First-principles data

Compound & Space group & Functional & Result & lab value \\
\hline
antiperovskite Ti3InC & Pm-3m & PBEsol & resistivity ρ at 300 K 40.3 μΩ cm & - \\
LaCu$_{2}$ & No. 191 & LDA & cell volume per atom 19.1 Å^3/atom & volume = 20.81 Å³/atom (diffraction) \\